Simulation summary

| Formula | Space group | System | Theory | Remark | Result | experiment |
|---|---|---|---|---|---|---|
| Sr2HfRuO6 | I4/m, tetragonal | under uniaxial strain of +2.4% in the [100] direction | SevenNet-l3i5 (machine-learned potential) | - | energy difference ΔE with respect to the unstrained lattice 3.863 meV/atom; uniaxial stress (+ tensile, − compressive) 3.945 GPa | - |
| HfWSe5 | I4mm | - | LAK | - | density of states within about 0.2 eV of the Fermi energy 0.560 states/eV per atom | - |
| Mg2ZnO3 | P-3m1, trigonal | - | GW (G0W0 from PBE) | - | calculated minimum direct band gap 5.144 eV | - |
| RuOCl2 | - | 2D sheet, biaxial in-plane strain ε = +2% | DFT (PBEsol) | - | WF 5.88 eV | - |
| CsLuCl4 | R-3m | - | DFT (PBEsol) | - | volume 29.4 Å³/atom | - |
| Pb3SnO4 | Pm | +1% biaxial strain in the (001) plane | HSE06@PBE | - | calculated energy band gap 2.44 eV | - |
| wurtzite InN | P6_3mc, hexagonal | (0001) biaxial strain, ε = +1.5% | LAK | - | energy difference ΔE with respect to the unstrained lattice 5.086 meV/atom; mean in-plane stress (negative in compression) 3.494 GPa | - |
| GaAlO3 | Pmn2_1, orthorhombic | (001) biaxial strain, ε = +0.5% | MACE-MPA-0 (machine-learned potential) | - | energy difference ΔE with respect to the unstrained lattice 0.382 meV/atom; mean in-plane stress (negative in compression) 0.832 GPa | - |
| Eu2OTe | R-3m, rhombohedral | - | DFT (PBE) | - | volume 24.1 Å³/atom | - |
| PbCl2 | P4_2/mnm, tetragonal | in the PbBr2 lattice | PBE0@PBE | - | calculated minimum direct band gap 4.965 eV | unstrained PbCl2 (orthorhombic, Pnma): band gap = 4.88 eV (298 K) |
| RhCuAl4 | P4/mmm, tetragonal | - | DFT (PBEsol) | - | density of states within about 0.2 eV of the Fermi energy 0.470 states/eV per atom | - |
| Mn2FeNi | P4/mmm, tetragonal | - | DFT (PBE) | doubtful | volume 10.5 Å³/atom | - |
| Sr2HgB2O6 | R-3m, rhombohedral | (0001) biaxial strain, ε = -2% | DFT (PBE) | - | energy difference ΔE with respect to the unstrained lattice 7.977 meV/atom; mean in-plane stress (negative in compression) -4.825 GPa | - |
| LiLaW2O8 | I-4, tetragonal | (001) biaxial strain, ε_∥ = -3%, ε_⊥ = 0 | PET-OMAD-S (machine-learned potential) | - | energy difference ΔE with respect to the unstrained lattice 12.75 meV/atom; mean in-plane stress (negative in compression) -5.683 GPa | - |
| ordered ZnS0.25Se0.75 | P4/mmm, tetragonal | - | DFT-LDA | doubtful | density of states within about 0.2 eV of the Fermi energy 0.273 states/eV per atom | - |
| Pb2ZrTiO6 | I4mm | -1.5% biaxial strain in the (001) plane | DFT (PBEsol) | - | wavenumber of the lowest-lying optical phonon at the Brillouin zone centre (negative if imaginary) 16.95 cm⁻¹; average ε_∞ 6.733; isotropically averaged refractive index n(λ → ∞) 2.595; birefringence (n_e − n_o) -0.082 | PbZr0.5Ti0.5O3 (alloy, P4mm): refractive index = 2.54 (film, ellipsometry at 633 nm); PbZr0.5Ti0.5O3 (perovskite, P4mm): electronic permittivity = 5.64 (film, spectroscopic ellipsometry) |